{"formula": "In2NAs", "sg": "R3m", "xc": "DFT (PBEsol)", "near-Fermi-level density of states (DOS, window half-width ≈ 0.2 eV) [states/eV per atom]": 0.160}
{"formula": "ZrTiCu2", "sg": "P4mm", "xc": "r2SCAN meta-GGA", "near-Fermi-level density of states (DOS, window half-width ≈ 0.4 eV) [states/eV per atom]": 0.734, "near-EF spin polarization [%]": 5.33, "highest spin moment of any atom [μ_B]": 1.014}
{"formula": "hexagonal CrSi2", "case": "3 GPa", "xc": "rSCAN", "volume per atom [Å^3/atom]": 11.5, "experiment": "CrSi2 (P6422) at ambient pressure: volume 12.02 Å³/atom (diffraction)"}
{"formula": "B2 YRh", "sg": "Pm-3m", "xc": "RPBE", "remark": "without LO-TO splitting", "highest Γ-point phonon frequency [cm⁻¹]": 134}
{"formula": "CaAg", "sg": "Cmcm", "xc": "DFT (PBEsol)", "formation energy [eV atom⁻¹]": -0.28, "experiment": "formation enthalpy -56 kJ/mol (alpha-TlI type, solution calorimetry)"}
{"formula": "A15 V3Si", "sg": "Pm-3n", "xc": "DFT (PBEsol)", "formation energy [eV atom⁻¹]": -0.52, "experiment": "formation enthalpy -0.4014 eV/atom (cubic)"}
{"formula": "cubic GaAs", "xc": "DFT-LDA", "ν_VRH": 0.245, "empirically estimated Vickers hardness [GPa]": 6.908, "longitudinal sound speed in the polycrystalline material [km/s]": 4.994, "transverse elastic wave velocity in the polycrystal [km/s]": 2.902, "θD from the mean sound velocity [K]": 341.6, "experiment": "Poisson's ratio 0.24, Knoop hardness 750 kgf/mm² (cubic, 298 K), longitudinal speed of sound 5.2 km/s (293 K), transverse speed of sound 3.35 km/s (300 K), Debye temperature 345 K (zincblende, 0 K, from elastic constants)"}
{"formula": "GeSSe", "case": "two-dimensional crystal", "xc": "PET-MAD-S 1.6+D3(BJ) (machine-learned potential)", "average in-plane Young's modulus of the sheet [N/m]": 60.27}
{"formula": "Cd2Mg2S3Te", "sg": "P3m1", "xc": "PET-OMat-S (machine-learned potential)", "lowest Γ-point phonon frequency excluding acoustic modes (imaginary reported as negative) [cm⁻¹]": 30.90}
{"formula": "TaNbO5", "sg": "Pmc21", "xc": "DFT (PBEsol)", "remark": "without LO-TO splitting", "highest Γ-point phonon frequency [cm⁻¹]": 998}
{"formula": "2H-WSe2", "case": "-0.75% biaxial strain parallel to (0001)", "xc": "DFT (PBE)", "conduction-band effective mass [m₀]": 0.46}
{"formula": "V3B4", "sg": "Immm", "case": "+1.6% biaxial strain in the (001) plane", "xc": "DFT (PBEsol)", "near-Fermi-level density of states (DOS, window half-width ≈ 0.2 eV) [states/eV per atom]": 0.426, "E_strained − E_unstrained [meV/atom]": 8.643, "average in-plane stress (σxx + σyy)/2 (tensile > 0) [GPa]": 10.27}
{"formula": "V2NbN3", "sg": "P-6m2", "case": "on the lattice of Ta2NbN3", "xc": "DFT (PBE)", "⟨dNN⟩ [Å]": 2.221, "avg. NN distance at the V site (6 neighbors) [Å]": 2.208}
{"formula": "CoAgSi2", "sg": "Pmn21", "xc": "AM05", "near-Fermi-level density of states (DOS, window half-width ≈ 0.2 eV) [states/eV per atom]": 0.399}
{"formula": "Si3CGe2", "sg": "P3m1", "case": "4 GPa", "xc": "TPSS", "near-Fermi-level density of states (DOS, window half-width ≈ 0.2 eV) [states/eV per atom]": 0.152}
{"formula": "Ga2TeSe", "sg": "P3m1", "case": "+0.8% [11-20] uniaxial strain", "xc": "MACE-MPA-0+D3(BJ) (machine-learned potential)", "E_strained − E_unstrained [meV/atom]": 0.337, "uniaxial tensile stress (negative in compression) [GPa]": 0.500}
{"formula": "RbAgO", "sg": "I4/mmm", "xc": "DFT (PBE)", "remark": "doubtful", "direction-averaged hole mass mh (harmonic mean) [m₀]": 3.697}
{"formula": "paraelectric hexagonal YGaO3", "xc": "DFT (PBEsol)", "formation energy [eV atom⁻¹]": -2.80}
{"formula": "GaAl2As3", "sg": "P3m1", "xc": "GW (G0W0@PBE)", "theoretical lowest direct bandgap [eV]": 1.679}
{"formula": "BaZrIr6Si4", "sg": "P6/mmm", "xc": "DFT (PBEsol)", "volume per atom [Å^3/atom]": 16.3}
{"formula": "InSe", "sg": "I4/mcm", "xc": "DFT (PBEsol)", "formation energy [eV atom⁻¹]": -0.41, "experiment": "InSe (phase not stated): formation enthalpy -118 kJ/mol (298.15 K)"}
{"formula": "Ti2PdNiSi2", "sg": "P21/m", "xc": "WC", "remark": "doubtful: the average over energy may be far from the value at the Fermi level itself, and can even change the other way", "near-Fermi-level density of states (DOS, window half-width ≈ 0.4 eV) [states/eV per atom]": 0.534}
{"formula": "BiTe", "sg": "P-3m1", "case": "+1.6% biaxial strain parallel to (0001)", "xc": "PBE+D3(BJ)", "out-of-plane strain ε⊥ for the (0001) orientation [%]": -1.791}
{"formula": "HfVS4", "sg": "Cmmm", "xc": "DFT (PBEsol)", "formation energy [eV atom⁻¹]": -1.08}
{"formula": "MgZn2O3", "sg": "F222", "xc": "DFT (PBE)", "volume per atom [Å^3/atom]": 12.3}
{"formula": "rock-salt NbN", "case": "using the HfN cell parameters", "xc": "DFT (PBEsol)", "bulk modulus B [GPa]": 237, "experiment": "NbN (Fm-3m): bulk modulus 319 GPa (on a polycrystal)"}
{"formula": "AsSbSeTe2", "case": "two-dimensional crystal", "xc": "revTPSS", "VBM depth below vacuum [eV]": 4.99}
{"formula": "2H-SiC", "sg": "P63mc", "case": "at 15 GPa", "xc": "DFT (PBE)", "a-axis length [Å]": 3.029, "lattice constant c [Å]": 4.968, "density [g/cm^3]": 3.374, "⟨dNN⟩ [Å]": 1.854, "shortest center-to-vertex distance in the Si coordination polyhedron [Å]": 1.854, "distance from silicon to the furthest atom in its first coordination sphere [Å]": 1.867, "experiment": "SiC (2H (wurtzite), P63mc) at ambient pressure: a = 3.08, c = 5.05 Å; SiC (2H wurtzite, P63mc) at ambient pressure: density 3.2 g/cm³ (single crystal, X-ray density, X-ray diffraction)"}
{"formula": "Ag2CuIn", "sg": "I-4m2", "xc": "DFT (PBEsol)", "density [g/cm^3]": 9.975, "⟨dNN⟩ [Å]": 2.847, "a-axis length [Å]": 4.048, "lattice constant c [Å]": 8.009, "avg. NN distance at the In site (12 neighbors) [Å]": 2.852}
{"formula": "KI", "sg": "Fm-3m", "xc": "HSE06@PBE", "theoretical lowest direct bandgap [eV]": 4.744, "experiment": "band gap 6.2 eV (rocksalt)"}
{"formula": "Sr3Zr2NbO9", "sg": "P-3m1", "case": "+0.75% [11-20] uniaxial strain", "xc": "DFT (PBE)", "near-Fermi-level density of states (DOS, window half-width ≈ 0.4 eV) [states/eV per atom]": 0.200, "E_strained − E_unstrained [meV/atom]": 0.467, "uniaxial tensile stress (negative in compression) [GPa]": 1.367}
{"formula": "NbTa", "sg": "R-3m", "xc": "PET-OMat-S (machine-learned potential)", "lowest Γ-point phonon frequency excluding acoustic modes (imaginary reported as negative) [cm⁻¹]": 132.7}